First-principles data

## Zr4SnSe5Te5 (space group P3m1), neutral Sn antisite on the Te site (site 4 of 5), 45 atoms per supercell
HISS results
density of states within about 0.4 eV of the Fermi energy: 0.190 states/eV per atom

## CrNi5Zn4(1 1 0) surface (space group P4/mmm), 3.6 Å slab
r²SCAN+rVV10 results
remark: doubtful: it includes the strain energy of another functional's geometry
γ_surf: 2.3 J/m^2

## Mg4NiCu (space group P4/mcc)
MACE-MPA-0 (machine-learned potential) results
minimum optical phonon frequency ω_min at the Γ point (imaginary modes negative): 72.74 cm-1

## Mn3PtN (space group P-4m2)
r²SCAN results
remark: doubtful: the cell isn't fully relaxed
density of states within about 0.4 eV of the Fermi energy: 0.422 states/eV per atom
spin polarisation in the vicinity of the Fermi level: 0.09 %
maximum local spin moment: 3.463 Bohr magnetons

## KLaS2 (space group R-3m), (11-20) surface, 10.6 Å film
HSE12s results
E_vac − E_CBM: 1.9 eV

## FeSbSe (space group P21/c), (010) surface, 9.0 Å film
WC results
theoretical bandgap: 0.0 eV

## CdZn3O4(1 0 0) surface (space group I-42m), 4.7 Å slab
HSEsol results
theoretical bandgap: 1.1 eV
experimental value: CdZn3O4 (alloy, P63mc): band gap = 2.46 eV (film, near-band-edge luminescence)

## Al6N2P3As (space group Cm), Sb substituting for N (site 1 of 2), 1 in 6
HISS results
theoretical largest energy gap near the Fermi level: 1.375 eV
theoretical E_gap (HOMO-LUMO): 1.375 eV

## γ-magnesium orthogermanate
HSE results
calculated density: 4.395 g/cc
avg. NN distance r_NN: 1.860 Å
lattice constant a: 8.242 Å
mean Ge–neighbor distance (4 nearest neighbors): 1.778 Å
experimental value: density = 4.389 g/cm³ (spinel, single crystal, 298 K), a = 8.255 Å (spinel, high-pressure phase)

## Zr2TaFe(1 1 0) surface (space group P4mm), 10.9 Å slab
GGA-PBEsol results
γ_surf: 1.9 J/m^2

## Y12In3Al (space group P4/mmm), Tl substituting for In (site 2 of 2), 1 in 6
HSE results
remark: doubtful: it includes the strain energy of another functional's geometry
energy of substitution: 0.3 eV

## Ta4W3Mo4(1 1 0) surface (space group C2/m), 8.9 Å slab
r²SCAN+SOC results
WF: 4.5 eV

## V2CS2 (space group P-3m1), sheet, 2 layers
HSE06+D3(BJ) results
density of states within about 0.2 eV of the Fermi energy: 0.249 states/eV per atom

## ZrCoCu2(1 0 0) surface (space group I4/mmm), 5.4 Å slab
EAM (force field) results
γ_surf: 2.2 J/m^2

## Au6Zn8Ga(0001) surface (space group R-3), 10.7 Å slab
r²SCAN results
avg. NN distance r_NN: 2.571 Å
slab thickness d between the centres of the outermost atoms: 8.954 Å
shortest nearest-neighbor distance: 2.543 Å

## gray As (space group R-3m), Pb substituting for As, under +2.4% of biaxial strain in the (0001) plane, 3.12% Pb
rev-vdW-DF2 results
theoretical E_gap (HOMO-LUMO): 0.000 eV

## Ba2SrPd4Sn3 (space group P-4m2), neutral Pd vacancy (site 2 of 3), 30-atom cell, from the pure elements
MACE-MPA-0 (machine-learned potential) results
formation energy E_f: 1.2 eV

## Ca6VO8 (space group Fm-3m)
BLYP results
net magnetization: 0.1 μB per atom

## In5P2As3(1 0 0) surface (space group C2), 9.5 Å slab
r²SCAN results
γ_surf: 0.9 J/m^2

## Fe3Ni(0 1 0) surface (space group Immm), 9.8 Å slab
GGA-PBEsol results
avg. NN distance r_NN: 2.411 Å
slab thickness d between the centres of the outermost atoms: 7.889 Å
shortest nearest-neighbor distance: 2.364 Å

## HgP2(11-20) surface (space group P6_3/mmc), 4.9 Å slab
GGA-PBEsol results
E_vac − E_CBM: 3.8 eV

## Mn5Rh(10-10) surface (space group P-62m), 11.3 Å slab
HSE results
WF: 4.5 eV

## Ta7VCr2Rh2 (space group Cm)
r²SCAN results
mean V–neighbor distance (8 nearest neighbors): 2.732 Å
mean Ta–neighbor distance (8 nearest neighbors): 2.764 Å

## RhZn2Ga(0001) surface (space group P6_3/mmc), 11.9 Å slab
HSE results
remark: doubtful
WF: 4.2 eV